Simulation summary

With HSE06, we obtain for magnesium orthogermanate (Fd3̄m, #227) (temperature: 300) a largest principal value of the lattice thermal conductivity tensor at 300 K (HSE06, phonon BTE) of 31.35 W m⁻¹ K⁻¹, an average isotopically pure lattice thermal conductivity at 300 K (BTE, HSE06) of 32.66 W m⁻¹ K⁻¹, a relative weight of the four-phonon channel in the scattering of phonons that carry heat, from HSE06-based Boltzmann transport at 300 K of 2.5 %, a cutoff MFP giving half of the total lattice thermal conductivity at 300 K by the BTE with the HSE06 hybrid functional of 116.0 nm, a HSE06 lattice thermal conductivity in the a direction at 300 K from the phonon BTE of 31.35 W m⁻¹ K⁻¹ and a BTE-calculated LTC along the b axis at 300 K using HSE06 of 31.35 W m⁻¹ K⁻¹.

With HSE06, we obtain for PdGe₂O₆ (P4₂/mnm, #136) (temperature: 300) a largest principal value of the lattice thermal conductivity tensor at 300 K (HSE06, phonon BTE) of 54.68 W m⁻¹ K⁻¹, an average isotopically pure lattice thermal conductivity at 300 K (BTE, HSE06) of 45.27 W m⁻¹ K⁻¹, a relative weight of the four-phonon channel in the scattering of phonons that carry heat, from HSE06-based Boltzmann transport at 300 K of 3.5 %, a cutoff MFP giving half of the total lattice thermal conductivity at 300 K by the BTE with the HSE06 hybrid functional of 82.1 nm, a HSE06 lattice thermal conductivity in the a direction at 300 K from the phonon BTE of 36.00 W m⁻¹ K⁻¹ and a BTE-calculated LTC along the b axis at 300 K using HSE06 of 36.00 W m⁻¹ K⁻¹.

With HSE06, we obtain for chalcopyrite-type LiPN₂ (temperature: 300) a largest principal value of the lattice thermal conductivity tensor at 300 K (HSE06, phonon BTE) of 48.53 W m⁻¹ K⁻¹, an average isotopically pure lattice thermal conductivity at 300 K (BTE, HSE06) of 46.01 W m⁻¹ K⁻¹, a relative weight of the four-phonon channel in the scattering of phonons that carry heat, from HSE06-based Boltzmann transport at 300 K of 4.2 %, a cutoff MFP giving half of the total lattice thermal conductivity at 300 K by the BTE with the HSE06 hybrid functional of 66.9 nm, a HSE06 lattice thermal conductivity in the a direction at 300 K from the phonon BTE of 41.79 W m⁻¹ K⁻¹ and a BTE-calculated LTC along the b axis at 300 K using HSE06 of 41.79 W m⁻¹ K⁻¹.

With HSE06, we obtain for GaAl₂N₃ (Cmc2₁, #36) (temperature: 300, grain: 20) a largest principal value of the lattice thermal conductivity tensor at 300 K (HSE06, phonon BTE) of 119.49 W m⁻¹ K⁻¹, an average isotopically pure lattice thermal conductivity at 300 K (BTE, HSE06) of 115.22 W m⁻¹ K⁻¹, a relative weight of the four-phonon channel in the scattering of phonons that carry heat, from HSE06-based Boltzmann transport at 300 K of 1.6 %, a cutoff MFP giving half of the total lattice thermal conductivity at 300 K by the BTE with the HSE06 hybrid functional of 669.1 nm, a HSE06 lattice thermal conductivity in the a direction at 300 K from the phonon BTE of 105.14 W m⁻¹ K⁻¹ and a BTE-calculated LTC along the b axis at 300 K using HSE06 of 109.02 W m⁻¹ K⁻¹.

With HSE06, we obtain for calcite-type gallium borate (temperature: 300) a largest principal value of the lattice thermal conductivity tensor at 300 K (HSE06, phonon BTE) of 15.89 W m⁻¹ K⁻¹, an average isotopically pure lattice thermal conductivity at 300 K (BTE, HSE06) of 15.94 W m⁻¹ K⁻¹, a relative weight of the four-phonon channel in the scattering of phonons that carry heat, from HSE06-based Boltzmann transport at 300 K of 3.0 %, a cutoff MFP giving half of the total lattice thermal conductivity at 300 K by the BTE with the HSE06 hybrid functional of 34.7 nm, a HSE06 lattice thermal conductivity in the a direction at 300 K from the phonon BTE of 15.52 W m⁻¹ K⁻¹ and a BTE-calculated LTC along the b axis at 300 K using HSE06 of 15.52 W m⁻¹ K⁻¹.

Calculations on CuBe2CoO4 (P-3m1) (temperature: 300) with HSE06 yield a largest principal value of the lattice thermal conductivity tensor at 300 K (HSE06, phonon BTE) of 158.33 W m⁻¹ K⁻¹, an average isotopically pure lattice thermal conductivity at 300 K (BTE, HSE06) of 131.10 W m⁻¹ K⁻¹, a relative weight of the four-phonon channel in the scattering of phonons that carry heat, from HSE06-based Boltzmann transport at 300 K of 4.4 %, a cutoff MFP giving half of the total lattice thermal conductivity at 300 K by the BTE with the HSE06 hybrid functional of 85.4 nm, a HSE06 lattice thermal conductivity in the a direction at 300 K from the phonon BTE of 158.33 W m⁻¹ K⁻¹ and a BTE-calculated LTC along the b axis at 300 K using HSE06 of 158.33 W m⁻¹ K⁻¹.

Calculations on ZnGa₂SnN₄ (P4̄2m, #111) (temperature: 300, grain: 20) with HSE06 yield a largest principal value of the lattice thermal conductivity tensor at 300 K (HSE06, phonon BTE) of 77.71 W m⁻¹ K⁻¹, an average isotopically pure lattice thermal conductivity at 300 K (BTE, HSE06) of 91.66 W m⁻¹ K⁻¹, a relative weight of the four-phonon channel in the scattering of phonons that carry heat, from HSE06-based Boltzmann transport at 300 K of 3.8 %, a cutoff MFP giving half of the total lattice thermal conductivity at 300 K by the BTE with the HSE06 hybrid functional of 244.4 nm, a HSE06 lattice thermal conductivity in the a direction at 300 K from the phonon BTE of 77.71 W m⁻¹ K⁻¹ and a BTE-calculated LTC along the b axis at 300 K using HSE06 of 77.71 W m⁻¹ K⁻¹.

Calculations on La₃VO₆ (Cmc2₁, #36) (temperature: 300) with HSE06 (remark: without scattering by spins) yield a largest principal value of the lattice thermal conductivity tensor at 300 K (HSE06, phonon BTE) of 2.99 W m⁻¹ K⁻¹, an average isotopically pure lattice thermal conductivity at 300 K (BTE, HSE06) of 2.31 W m⁻¹ K⁻¹, a HSE06 lattice thermal conductivity in the a direction at 300 K from the phonon BTE of 2.20 W m⁻¹ K⁻¹, a BTE-calculated LTC along the b axis at 300 K using HSE06 of 1.74 W m⁻¹ K⁻¹ and a lattice thermal cond. κ_latt ∥ c (T = 300 K, HSE06, Boltzmann eq.) of 2.99 W m⁻¹ K⁻¹.

With HSE06, we obtain for gallium arsenide a largest principal value of the lattice thermal conductivity tensor at 300 K (HSE06, phonon BTE) of 45.09 W m⁻¹ K⁻¹.

Calculations on ZnAlON (Pna2₁, #33) with HSE06 yield a largest principal value of the lattice thermal conductivity tensor at 300 K (HSE06, phonon BTE) of 19.64 W m⁻¹ K⁻¹.

With HSE06, we obtain for rock-salt nickel oxide (temperature: 300) (remark: without scattering by spins) a largest principal value of the lattice thermal conductivity tensor at 300 K (HSE06, phonon BTE) of 40.22 W m⁻¹ K⁻¹, an average isotopically pure lattice thermal conductivity at 300 K (BTE, HSE06) of 41.67 W m⁻¹ K⁻¹, a HSE06 lattice thermal conductivity in the a direction at 300 K from the phonon BTE of 40.22 W m⁻¹ K⁻¹, a BTE-calculated LTC along the b axis at 300 K using HSE06 of 40.22 W m⁻¹ K⁻¹ and a lattice thermal cond. κ_latt ∥ c (T = 300 K, HSE06, Boltzmann eq.) of 40.22 W m⁻¹ K⁻¹. As measured, it has a thermal conductivity of 45 W/(m K) (298 K) and a thermal conductivity of 30 W/(m K) (300 K).

Calculations on KZnGa₃P₄ (R3m, #160) (temperature: 300) with HSE06 yield a largest principal value of the lattice thermal conductivity tensor at 300 K (HSE06, phonon BTE) of 13.10 W m⁻¹ K⁻¹, an average isotopically pure lattice thermal conductivity at 300 K (BTE, HSE06) of 9.67 W m⁻¹ K⁻¹, a relative weight of the four-phonon channel in the scattering of phonons that carry heat, from HSE06-based Boltzmann transport at 300 K of 16.0 %, a cutoff MFP giving half of the total lattice thermal conductivity at 300 K by the BTE with the HSE06 hybrid functional of 38.6 nm, a HSE06 lattice thermal conductivity in the a direction at 300 K from the phonon BTE of 13.10 W m⁻¹ K⁻¹ and a BTE-calculated LTC along the b axis at 300 K using HSE06 of 13.10 W m⁻¹ K⁻¹.